TaNbO5 (Pmn21), +1.6% biaxial strain in the (001) plane; optB88-vdW; theoretical smallest direct gap 2.819 eV
SrLa (R-3m); AM05; density of states within about 0.2 eV of the Fermi level 1.683 states/eV per atom; mean Fermi velocity 2.615 10⁵ m/s; shear modulus (Hill average) 10.59 GPa; Young's modulus (Hill average) 27.34 GPa; energy relative to the Cmmm structure -11.32 meV/atom; Poisson's ratio (Hill average) 0.290
Ag2Ti7Mn2O19 (C2/m); PBE+U; volume 12 Å³/atom
Re2FeCo20B6 (Fm-3m); GGA-PBE; largest spin moment on one atom 2.760 μB
B2 TiNi; EAM (force field) (remark: without LO-TO splitting); highest zone-center phonon frequency 267 cm-1
Cu4Al3 (C2/m), +2% biaxial strain in the (001) plane, other dimensions held; r²SCAN; density of states within about 0.2 eV of the Fermi level 0.245 states/eV per atom; energy relative to the unstrained cell 8.442 meV/atom; mean in-plane stress, positive in tension 5.298 GPa
AuIn4 (Ccce), +2% biaxial strain in the (010) plane; r²SCAN; longest distance from Au to its first shell of neighbours 2.877 Å; strain normal to the (010) plane -2.462 %
La2ReO5 (P4/n); r2SCAN+D3(BJ) (remark: without LO-TO splitting); highest zone-center phonon frequency 764 cm-1
GeSnO4 (Cmmm); AM05; theoretical band gap 0.8 eV
CdHgSSe (P3m1); GGA-PBE; bulk modulus 47 GPa
CSiO4 (I41md), uniaxial strain ε = +1.2% along [110]; r²SCAN; mean transverse strain -0.475 %
YGaAl2O6 (R32); GGA-PBE; volume 11 Å³/atom
half-Heusler LuNiBi, biaxial ε∥ = -1.5%, (001) plane; GGA-PBE; energy relative to the unstrained cell 5.889 meV/atom; mean in-plane stress, positive in tension -2.864 GPa
SrBaRhO4 (I4mm), biaxial ε∥ = +1.2%, (001) plane; GGA-PBE (remark: doubtful); net magnetic moment 0.1 μB/atom
K3Ni2F9 (P63/mmc); r²SCAN; largest spin moment on one atom 1.010 μB
GdFe6Si6 (P6/mmm); PBE+U; net magnetic moment 0.0 μB/atom
Sn2GeSeTe2 (P-3m1); PET-OMat-S (machine-learned potential); volume 29 Å³/atom
SiGe (P21/m), biaxial ε∥ = +2.4%, (001) plane; GGA-PBE; longest distance from Si to its first shell of neighbours 2.477 Å; strain normal to the (001) plane -0.929 %
SiSn (P3m1); HSE06@PBE; theoretical smallest direct gap 0.924 eV
AuSbPI (Pmc21), external pressure of 1 GPa; PBE+D3(BJ); density of states within about 0.2 eV of the Fermi level 0.492 states/eV per atom
Sc3InN4 (C2/c); GGA-PBE; volume 12 Å³/atom
WSSe (P-3m1), +2% uniaxial strain along [11-20]; PBE+D3(BJ); mean transverse strain -0.339 %
Ti3Ta3Al2C4 (P3m1); PET-OMAD-S (machine-learned potential); formation energy -0.8 eV/atom
Zr2HfO6 (I4/mmm), external pressure of 3 GPa; HSE06@PBE; theoretical smallest direct gap 5.577 eV
Cd3InAlO6 (R3m); GGA-PBEsol; volume 14 Å³/atom
BiSbSe2Te (R3m); PET-MAD-S 1.6+D3(BJ) (machine-learned potential) (remark: without LO-TO splitting); highest zone-center phonon frequency 198 cm-1; vs expt.: highest zone-centre phonon 186.6 cm⁻¹ (5 K, polarised Raman scattering)
CdFe2O4 (I41/amd); MACE-MPA-0 (machine-learned potential) (remark: doubtful; without LO-TO splitting); highest zone-center phonon frequency 606 cm-1; vs expt.: CdFe2O4 (Fd-3m): highest zone-centre phonon 644 cm⁻¹ (powder, Raman)
InAl3As4 (R3m), +1.6% biaxial strain in the (0001) plane; GGA-PBE; lattice constant a 4.197 Å; lattice constant c 40.22 Å; density 4.023 g/cm³; mean distance to the nearest neighbour 2.506 Å; shortest distance from In to its first shell of neighbours 2.619 Å; longest distance from In to its first shell of neighbours 2.674 Å
PtPdSi2 (Pmn21); r²SCAN; density of states within about 0.2 eV of the Fermi level 0.250 states/eV per atom
Si7C4Ge3 (R3m), at 1.5 GPa; LDA; density of states within about 0.4 eV of the Fermi level 0.231 states/eV per atom
La2TiVO6 (Fm-3m); MS2; net magnetic moment 0.2 μB/atom
Li2NbSe2 (P-4m2), P-4m2 order with 100% unlike pairs; r²SCAN; lattice constant a 4.176 Å; lattice constant c 6.086 Å; density 4.142 g/cm³; mean distance to the nearest neighbour 2.562 Å